| formula | space group | system | functional | remark | result | expt. |
|---|---|---|---|---|---|---|
| α-gallium oxide | R3̄c | [112̄0] axis strained uniaxially by +2.4% | vdW-DF-cx | - | electron band mass 0.22 m₀ | Ga2O3 (alpha (corundum, rhombohedral), R-3c): electron mass 0.316 m_e (film, along c, infrared ellipsometry) |
| Ta₂Nb₃N₅ | R3̄m | - | PET-MAD-S 1.6 (machine-learned potential) | - | formation enthalpy -1.08 eV atom⁻¹ | - |
| Lu2GaScO6 | P-6m2 | +4.5% shear strain between [11-20] and [1-100] | LDA | - | ⟨dNN⟩ 2.006 angstrom; shortest Sc–X distance (X in the first shell) 1.984 angstrom; maximum first-shell bond length around scandium 2.050 angstrom | - |
| GaAlNP | P3m1 | - | GGA-PBEsol | - | volume per atom 15.4 Å³ per atom | - |
| Sr₂TiMnO₆ | Fm3̄m | - | LDA | - | calculated electronic band gap 0.48 eV | - |
| Mg7S3Se2Te2 | Imm2 | - | SevenNet-l3i5 (machine-learned potential) | without LO-TO splitting | highest optical phonon frequency at Γ 342 cm-1 | - |
| Zr5C3Si2 | R-3m | - | GGA-PBE | doubtful: it includes the strain energy of another functional's geometry | formation enthalpy -0.84 eV atom⁻¹ | - |
| Na3GaF6 | Fm-3m | - | GGA-PBEsol | doubtful | hole effective mass mh* harmonically averaged over directions 3.369 m₀ | - |
| ScIn₃N₄ | Pm3̄m | [111] axis strained uniaxially by -1.2% | GGA-PBE | - | elastic strain energy 1.750 meV per atom; uniaxial stress (+ tensile, − compressive) -3.512 GPa | - |
| BaSrHf2O6 | P4/mmm | - | GGA-PBEsol | - | volume per atom 14.0 Å³ per atom | - |
| Al3PAs2 | I-4m2 | on the lattice of Ga3PAs2 | r²SCAN+rVV10 | - | K0 86 GPa | - |
| fluorite-type cobalt disilicide | - | - | PET-OMat-S (machine-learned potential) | - | lowest zone-center optical phonon frequency (negative if imaginary) 319.1 cm-1 | - |